- VCl3·6H2O [R-3c]: r2SCAN+rVV10 V/N 10.9 Å³/atom
- hcp Eu [P6_3/mmc]: DFT-r2SCAN V/N 42.7 Å³/atom [experimental value: Eu (Im-3m): volume 47.13 Å³/atom (5 K, diffraction)]
- triclinic RhHg7As16 [P1]: r2SCAN+rVV10 V/N 24.8 Å³/atom
- MgTi [Cmme]: DFT-PBEsol V/N 19.1 Å³/atom
- rhombohedral Dy4Hg [R-3m]: DFT-r2SCAN V/N 28.6 Å³/atom
- monoclinic Al5As3S3 [Cm]: r2SCAN+rVV10 V/N 22.2 Å³/atom
- hexagonal Ca2Rh12Sb7 [P-6]: DFT-r2SCAN V/N 18.2 Å³/atom
- MnSb2O6 [P321]: DFT-HSE06 V/N 11.8 Å³/atom [experimental value: volume 11.75 Å³/atom (diffraction)]
- V2P5O16 [P2/c]: DFT-r2SCAN V/N 13.8 Å³/atom
- cubic ThB12 [Fm-3m]: DFT-PBEsol V/N 8.3 Å³/atom
- monoclinic MnTiSe4 [P2/m]: r2SCAN+rVV10 V/N 21.6 Å³/atom
- tetragonal La2Mn3ZnGe4 [P-4m2]: DFT-r2SCAN V/N 19.7 Å³/atom